| Compound | Space group | System | Theory | Remark | Result | experiment |
|---|---|---|---|---|---|---|
| SnW3S4Te4 | P3m1 | - | DFT-LDA | - | DOS near E_F (about ±0.4 eV) 0.196 states/eV per atom | - |
| L12 ScPt3 | Pm-3m | - | AM05 | - | DOS near E_F (about ±0.4 eV) 0.611 states/eV per atom | - |
| Ti3O5 | C2/m | - | GGA-PBE | doubtful | DOS near E_F (about ±0.4 eV) 0.401 states/eV per atom | - |
| monoclinic Ag2Te | - | biaxial ε_∥ = -0.75%, (001) plane | r2SCAN meta-GGA | - | DOS near E_F (about ±0.4 eV) 0.128 states/eV per atom; E_strained − E_unstrained 0.646 meV/atom; half-trace of the in-plane stress tensor (compression negative) -0.599 GPa | - |
| Al10MoNb | R-3 | - | GGA-PBEsol | - | DOS near E_F (about ±0.4 eV) 0.223 states/eV per atom | - |
| NaVPO5 | C2/c | no spin | AM05 | - | DOS near E_F (about ±0.4 eV) 0.470 states/eV per atom; energy relative to the solution obtained from ferromagnetic initial spins 185.3 meV per V atom | - |
| Mo4S5SeTe2 | P3m1 | pressure: 2 GPa | rev-vdW-DF2 | doubtful | DOS near E_F (about ±0.4 eV) 0.116 states/eV per atom | - |
| Fe6TiGe6 | P6/mmm | - | TPSS | - | DOS near E_F (about ±0.4 eV) 0.753 states/eV per atom; spin polarization around the Fermi energy -11.00 %; highest spin magnetic moment among all atomic sites 2.042 μB | ordered moment 1.68 μB (for Fe, 2 K, powder neutron diffraction) |
| Ni6PtCoSi8 | Pm | pressure: 5 GPa | optB86b-vdW | - | DOS near E_F (about ±0.4 eV) 0.268 states/eV per atom | - |
| Zn3LaSi2 | P6/mmm | P6/mmm symmetry prior to optimization | rev-vdW-DF2 | - | DOS near E_F (about ±0.4 eV) 0.455 states/eV per atom | - |
| Ti4Ta3VC8 | C2/m | +1.2% uniaxial strain along [001] | rVV10 | doubtful: the average over energy may be far from the value at the Fermi level itself, and can even change the other way | DOS near E_F (about ±0.4 eV) 0.354 states/eV per atom | - |
| Hf2WSiO8 | P3m1 | pressure: 8 GPa | optB88-vdW | doubtful: the cell isn't fully relaxed | DOS near E_F (about ±0.4 eV) 0.342 states/eV per atom | - |
| SnInAuO4 | Pmc21 | - | GGA-PBE | doubtful | DOS near E_F (about ±0.4 eV) 0.085 states/eV per atom | - |
| HfWS4 | P-3m1 | in the WMoS4 lattice | GGA-PBE | - | DOS near E_F (about ±0.4 eV) 0.160 states/eV per atom | - |
| Mo2Ba3O7 | I4/mmm | biaxial ε_∥ = -1%, (110) plane | GGA-PBE | - | DOS near E_F (about ±0.4 eV) 0.366 states/eV per atom | - |
| AlTi3C2 | P63/mmc | - | r2SCAN+rVV10 | - | DOS near E_F (about ±0.4 eV) 0.291 states/eV per atom | - |
| Mo2W3TaN6 | P3m1 | biaxial ε_∥ = -1.6%, (0001) plane | GGA-PBEsol | - | DOS near E_F (about ±0.4 eV) 0.471 states/eV per atom; E_strained − E_unstrained 12.05 meV/atom; half-trace of the in-plane stress tensor (compression negative) -12.04 GPa | - |
| InAgO | Pma2 | +0.8% uniaxial strain along [010] | rev-vdW-DF2 | - | DOS near E_F (about ±0.4 eV) 0.152 states/eV per atom; E_strained − E_unstrained 0.068 meV/atom; uniaxial stress σ (positive in tension) 0.200 GPa | - |
| Ir3O4 | Fd-3m | - | GGA-PBE | - | DOS near E_F (about ±0.4 eV) 0.486 states/eV per atom; highest spin magnetic moment among all atomic sites 1.535 μB | - |
| ZrB12 | Fm-3m | - | RPBE | - | DOS near E_F (about ±0.4 eV) 0.100 states/eV per atom | - |
| Rh3La | R-3m | [11-20] axis strained uniaxially by -2% | GGA-PBEsol | - | DOS near E_F (about ±0.4 eV) 0.932 states/eV per atom; E_strained − E_unstrained 1.465 meV/atom; uniaxial stress σ (positive in tension) -2.666 GPa | - |
| W3TaSi8 | Pmmm | biaxial ε_∥ = +3%, (001) plane | WC | - | DOS near E_F (about ±0.4 eV) 0.226 states/eV per atom | - |
| Mo3TaS6Se2 | Pm | biaxial ε_∥ = -2%, (001) plane | PBE+D3(BJ) | doubtful | DOS near E_F (about ±0.4 eV) 0.270 states/eV per atom | - |
| Pt3RuZr4Si4 | Pm | - | WC | - | DOS near E_F (about ±0.4 eV) 0.520 states/eV per atom | - |